Q: What does DFT-PBEsol give for cubic AlP?
A: The Tr(κL)/3 at 300 K is 86.55 W/(m·K) and the κl,avg (300 K, no isotope scattering) is 86.55 W/(m·K).
As measured, AlP (F-43m) has a thermal conductivity of 0.9 W/(cm K) (300 K).

Q: What does PET-MAD-S 1.6 (machine-learned potential) give for GaBP2 (P3m1) (at 1.5 GPa)?
A: The Tr(κL)/3 at 300 K is 67.06 W/(m·K), the κ_lat ⊥ c at 300 K is 70.12 W/(m·K), the phonon thermal conductivity along the c-axis at 300 K is 60.95 W/(m·K) and the κl,avg (300 K, no isotope scattering) is 72.37 W/(m·K).

Task: estimate the PET-OMAD-S+D3(BJ) (machine-learned potential) result for fluorite CdF2 (Fm-3m) (at 9 GPa).
Answer: Tr(κL)/3 at 300 K 9.255 W/(m·K) and κl,avg (300 K, no isotope scattering) 9.322 W/(m·K)
Measurements on CdF2 (Fm-3m) at ambient pressure find a thermal conductivity of 4.4 W/(m K) (300 K, steady-state longitudinal heat flow).

Task: estimate the PET-OMAD-S (machine-learned potential) result for alpha-LiAlO2 (R-3m).
Answer: Tr(κL)/3 at 300 K 19.81 W/(m·K), κ_lat ⊥ c at 300 K 25.54 W/(m·K), phonon thermal conductivity along the c-axis at 300 K 8.347 W/(m·K) and κl,avg (300 K, no isotope scattering) 20.39 W/(m·K)
In the lab, LiAlO2 (P41212) shows a thermal conductivity of 13.5 W/(m K) (300 K, experimental value quoted from Ortiz et al.).